DFT results

According to EAM (force field), Ta7Pd6 (space group R-3m) has an incompressibility of 193 GPa. At the PET-MAD-S 1.6 (machine-learned potential) level, Li₄CuBr₅ (space group R3m) shows an incompressibility of 25 GPa. According to DFT-PBEsol, Cu3O2 (space group R-3m) has an incompressibility of 55 GPa. According to MACE-MPA-0 (machine-learned potential), SiGe5 (space group P21/m) has an incompressibility of 76 GPa. According to DFT-r2SCAN, ScSb2 (space group P4/nmm) has an incompressibility of 70 GPa. According to DFT-r2SCAN, Rh2NiCuAl4 (space group Amm2) (on the lattice of Co2NiCuAl4) has an incompressibility of 264 GPa. According to MACE-MPA-0 (machine-learned potential), Nb₅IrGa₂ (space group I4/mmm) has an incompressibility of 167 GPa. According to DFT-PBEsol, La₃Au₃Sb₂AsH₃ (space group R3) has an incompressibility of 83 GPa. At the rVV10 level, W₂VS₅Te (space group P3m1) (lattice fixed to that of W₂ZrS₅Te) shows an incompressibility of 35 GPa. According to DFT-PBEsol, Cr4NiGaS8 (space group F-43m) has an incompressibility of 96 GPa. At the rev-vdW-DF2 level, L12 AgCu₃ (space group Pm3̄m) shows an incompressibility of 133 GPa. According to MACE-MPA-0 (machine-learned potential), RhCo₃Ni₂Ga₆ (space group I4/mmm) has an incompressibility of 166 GPa. At the vdW-DF-cx level, CaLaZn (space group I4mm) shows an incompressibility of 36 GPa. At the DFT-PBEsol level, Mo3Ir2Ni (space group P-6m2) shows an incompressibility of 302 GPa. At the DFT-r2SCAN level, La3PtPd8 (space group R-3m) shows an incompressibility of 129 GPa. At the optB88-vdW level, NiAs-type magnesium selenide shows an incompressibility of 63 GPa. When MgSe (Fm-3m) is measured, the bulk modulus is 62.8 GPa (powder, energy-dispersive X-ray diffraction under pressure). According to PET-OMat-S (machine-learned potential), CoNi5 (space group P-62m) has an incompressibility of 197 GPa. According to DFT-PBEsol, Sn₂PbCdTe₄ (space group Cmmm) has an incompressibility of 49 GPa. At the PET-OMat-S (machine-learned potential) level, HfRhCuZn (space group I4̄m2) shows an incompressibility of 151 GPa. At the MACE-MPA-0 (machine-learned potential) level, ordered ZnSnP₁.₅Sb₀.₅ (space group C2) shows an incompressibility of 63 GPa. At the DFT-PBEsol level, Hg2GeSiP4 (space group I-4) shows an incompressibility of 80 GPa. At the optPBE-vdW level, carbon dioxide (space group P4₂/mnm) shows an incompressibility of 10 GPa. Experimentally, CO2 (I, Pa-3) has a bulk modulus of 6 GPa (high-pressure phase, zero-pressure value). According to PET-OMat-S (machine-learned potential), FePt2Ag (space group P4/mmm) has an incompressibility of 151 GPa. At the MACE-MPA-0 (machine-learned potential) level, ordered YZrSe₁.₅S₁.₅ (space group Pm) shows an incompressibility of 27 GPa. According to DFT-r2SCAN, Co₅Hg (space group Cmmm) has an incompressibility of 163 GPa. According to rev-vdW-DF2, Ga₃Se₂S (space group P3m1) (at 3 GPa) has an incompressibility of 52 GPa. According to r2SCAN+D3(BJ), C₅H₄I₂OS₂ (space group C2/c) has an incompressibility of 12 GPa. According to DFT-HSE06, CuInBr₄ (space group I4̄) has an incompressibility of 4 GPa. According to DFT-r2SCAN, Sr5PbS6 (space group P-31m) has an incompressibility of 52 GPa. At the r2SCAN+rVV10 level, PdSnSe₄ (space group C2/m) (P1̄ symmetry prior to optimization) shows an incompressibility of 44 GPa. According to DFT-r2SCAN, ordered In₀.₅Al₀.₅P₀.₅Sb₀.₅ (space group P4̄m2) has an incompressibility of 62 GPa. According to MACE-MPA-0 (machine-learned potential), Cu2InMnSe4 (space group I-42m) has an incompressibility of 54 GPa.